Computed values

r2SCAN+rVV10 run on TeO₂ (P2₁2₁2₁, No. 19) finished: volume = 15.1 A^3/atom [experiment: volume 15.23 Å³/atom (diffraction)]
r2SCAN, of the electrons alone, at long wavelengths run on sinoite (Si₂ON₂) finished: optical anisotropy Δn = 0.104, optical index n = 1.787 [experiment: refractive index 1.855 (at 589 nm, middle principal value)]
r²SCAN run on NbSi (Pnma) finished: shear elastic modulus = 102 GPa, modulus of elasticity = 261 GPa
Boltzmann equation in r2SCAN run on Bi₂MnScO₆ (C2/c, No. 15) finished: proportion of the phonon thermal conductivity due to interband tunnelling at room temperature in r2SCAN = 21.91 %, mean fractional phonon linewidth ⟨Γ/ω⟩ at room temperature from r²SCAN = 3.4 %